Calculated properties

Calculations on In5Al2Sb7 (I-4m2) with PET-OMat-S (machine-learned potential) yield a volume of 34.6 Å³/atom. With PBEsol, we obtain for In3Al3Sb2As4 (P3m1) a volume of 27.5 Å³/atom. Calculations on CdZn3SeS2Te (Cm) with r²SCAN yield a volume of 23.9 Å³/atom. Calculations on Zr2InAl (P4/mmm) (-1% equibiaxial strain in (100)) with PET-MAD-S 1.6 (machine-learned potential) yield a volume of 20.3 Å³/atom. Calculations on NbIr3 (Pm-3m) with mBEEF yield a volume of 14.3 Å³/atom. In experiments on NbIr3 (Pm-3m), the volume is 14.75 Å³/atom (diffraction). With PBEsol, we obtain for Be2Hg2STe3 (Pmm2) a volume of 25.5 Å³/atom. With GFN1-xTB (tight binding), we obtain for PbSi7C8 (P-4m2) a volume of 11.9 Å³/atom. Calculations on Ti2MnIr2CuGa2 (P-4m2) with PBEsol yield a volume of 13.4 Å³/atom.